Within PET-OMat-S (machine-learned potential), a neutral Nb vacancy in Ta2Nb2Mn (I4/mmm) (25-atom cell, from the pure elements) is found to have an E_f of 2.63 eV.
Within PBEsol, the (010) surface of CoCu5Al4 (C2/m) (4.0 Å film) (remark: doubtful) is found to have a density of electronic states g(E) within roughly 0.2 eV on either side of the Fermi level of 0.652 states/eV per atom.
Within r2SCAN, HfNbRh6 (P-6m2) is found to have a lattice parameter a of 5.549 Å and a c lattice constant of 4.429 Å.
Within OFR2, In₄SiGeO₂ (C2) (remark: doubtful: the average over energy may be far from the value at the Fermi level itself, and can even change the other way) is found to have a density of electronic states g(E) within roughly 0.4 eV on either side of the Fermi level of 0.142 states/eV per atom.
A neutral missing cesium atom (VCs) (11-fold site) in Cs₃MnI₅ (I4/mcm) (36-atom cell, μ_i = μ_i(pure element)) was studied in HSE06 (remark: doubtful: it includes the strain energy of another functional's geometry), where its E_f equals 4.56 eV.
Within HISS, the InAl₃PAs₃(112̄0) surface (R3m) (4.1 Å thick film) is found to have an ionization energy of 6.36 eV.
A tellurium substitutional on bromine (TeBr) in Rb₂SeBr₄ (I4/mmm) (1 out of 16) was studied in r2SCAN, where its net magnetic moment of the simulation cell (spin only) equals 1 Bohr magnetons and its max. atomic spin moment m_s equals 0.290 Bohr magnetons.
Within HISS+SOC, the Pb₃S₂I₂(001) surface (C2/m) (16.2 Å thick film) is found to have a computed band gap E_g of 1.87 eV.
Sb substituting for Hg in Cu2HgSiSe2Te2 (Fmm2) (1 in 4) was studied in PBEsol, where its ΔE_sub equals 1.00 eV.
Within PBEsol, the CaPt₄Ge₂(001) surface (P4₂/mnm) (5.9 Å thick film) is found to have a surface energy of 1.53 J/m².
the CaIrSn₃(100) surface (I4mm) (4.7 Å thick film) was studied in r2SCAN+SOC, where its vacuum work function equals 4.07 eV.
A silver substitutional on zinc (AgZn) (site 2 of 2) in β-zinc diphosphide (1 out of 16) was studied in r2SCAN, where its computed largest eigenvalue gap in the neighborhood of the Fermi level equals 0.959 eV and its computed HOMO-LUMO gap equals 0.000 eV. In the lab, undoped ZnP2 (beta, monoclinic, P21/c) shows a band gap of 1.6 eV (exciton optical spectroscopy).